At the r2SCAN+D3(BJ)-ATM+SOC level, rock-salt HfN shows an average volume per atom of 11.5 Å3/atom. Measurements on it find a volume of 11.53 Å³/atom (diffraction).
At the GGA-PBEsol level, hexagonal CaRh3GaGe (P-6m2) (remark: without LO-TO splitting) shows a highest Γ-point phonon frequency of 299 cm^-1.
At the GGA-PBEsol level, orthorhombic Y2ZrO5 (Cmcm) shows a Voigt–Reuss–Hill shear modulus of 66.14 GPa, a Young's modulus E in the Hill approximation of 174.2 GPa, a VRH Poisson's ratio of 0.317, a longitudinal sound speed in the polycrystalline material of 6.858 km s⁻¹ and a transverse elastic wave velocity in the polycrystal of 3.553 km s⁻¹.
At the rSCAN level, Ga3AlAsSb2P (Pm) (remark: doubtful) shows a m_h* (harmonic average over directions) of 0.275 m0.
At the r²SCAN level, Ge4C (R3m) (+2% biaxial strain in the (0001) plane) shows a lattice strain perpendicular to the (0001) planes of -0.656 %.
At the HSE06+BSE level, cristobalite-type PNO (I212121) (-0.8% [100] uniaxial strain) shows a binding energy of the lowest Q = 0 exciton of 0.981 eV, an energy of the lowest optically active exciton of 6.221 eV and a n(589 nm) with excitonic effects of 1.862.
At the sX-LDA level, rhombohedral InN (R3m) shows a calculated band gap of 0.17 eV. Measurements on InN (wurtzite, P63mc) find a band gap of 0.7 eV (298 K, approximate).
At the EAM (force field) level, trigonal Pt3Ag2Cu (P-3m1) (ε = +2% along [11-20], all other strain components zero) shows a lowest Γ-point phonon frequency excluding acoustic modes (imaginary reported as negative) of 29.91 cm^-1.
According to GGA-PBEsol, monoclinic In2AlGaN3Sb (Cm) has a calculated band gap of 0.00 eV.
At the HSE06+D3(BJ) level, 1T-PtS2 (P-3m1) shows an average volume per atom of 16.9 Å3/atom. Experimentally, it has a volume of 18.26 Å³/atom (diffraction).
At the EAM (force field) level, AuAl (P213) (remark: without LO-TO splitting) shows a highest Γ-point phonon frequency of 251 cm^-1.
At the LDA level, rhombohedral LuCoH6 (R-3m) shows a second-order elastic constant C13 of 52.96 GPa, a second-order elastic constant C33 of 163.8 GPa, a second-order elastic constant C44 of 51.49 GPa, a VRH Poisson's ratio of 0.240, a longitudinal sound speed in the polycrystalline material of 4.930 km s⁻¹ and a transverse elastic wave velocity in the polycrystal of 2.884 km s⁻¹.
According to r2SCAN+D3(BJ), monoclinic Al4Ga2N3P3 (Cm) has an average volume per atom of 15.0 Å3/atom.
At the G0W0+BSE level, rhombohedral NaSc2NbO6 (R3) shows a binding energy of the lowest Q = 0 exciton of 1.148 eV, an energy of the lowest optically active exciton of 5.207 eV and a n(589 nm) with excitonic effects of 2.094.
At the optB88-vdW level, tetragonal IrNiGe4 (P4/mmm) shows a N(E) within ~0.2 eV of E_F of 0.361 states/eV per atom.
At the r²SCAN level, monoclinic ordered NaIn2I1.5Cl1.5 (C2) shows a calculated density of 4.188 g/cm3, a mean NN distance of 2.951 Å, a unit-cell parameter a of 7.378 Å, a b-axis lattice constant of 14.88 Å, a c of 7.817 Å and an angle β between the conventional lattice vectors a and c of 113.5 degrees.
According to rev-vdW-DF2+SOC, tetragonal MnN (under biaxial strain of +2.4% in the (001) plane) has a N(E) within ~0.4 eV of E_F of 0.456 states/eV per atom, a maximum local spin moment of 3.197 μB and a magnitude of the largest atomic orbital magnetic moment of 0.004 μB. Measurements on unstrained MnN (θ, tetragonally distorted rocksalt, I4/mmm) find an ordered moment of 3.3 μB (for Mn, 298 K, neutron powder diffraction).
According to LDA, BaCa4Mg (P4/mmm) has a N(E) within ~0.4 eV of E_F of 1.292 states/eV per atom.
According to r²SCAN, rhombohedral LaAlO3 (R-3c) (+2.4% uniaxial strain along [1-100]) has an average volume per atom of 11.1 Å3/atom. In the lab, unstrained LaAlO3 (R-3c) shows a volume of 11.05 Å³/atom (diffraction).
According to optB86b-vdW, hexagonal Mn6ZnGaSn4 (P6/mmm) has a calculated band gap of 0.00 eV.
According to mBJ, tetragonal Ag2TlPO4 (I-42m) (lattice parameters set to Na2TlPO4 values) has a calculated band gap of 3.03 eV.
According to r²SCAN, tetragonal Ba2HFI2 (P-4m2) has a lowest Γ-point phonon frequency excluding acoustic modes (imaginary reported as negative) of 64.60 cm^-1, a one-third of the trace of the high-frequency dielectric tensor of 3.821, an orientationally averaged refractive index in the long-wavelength limit of 1.955 and a linear birefringence (e-ray index minus o-ray index) of -0.013.
At the GGA-PBEsol level, orthorhombic FrCs3Cl4 (Cmmm) shows a lowest Γ-point phonon frequency excluding acoustic modes (imaginary reported as negative) of 27.24 cm^-1, a one-third of the trace of the high-frequency dielectric tensor of 2.531 and an orientationally averaged refractive index in the long-wavelength limit of 1.591.
At the r²SCAN level, alpha-WC (+2.4% [0001] uniaxial strain) shows a N(E) within ~0.2 eV of E_F of 0.117 states/eV per atom, an E(ε) − E(0) of 16.72 meV atom⁻¹ and a uniaxial stress (tension positive) of 21.08 GPa.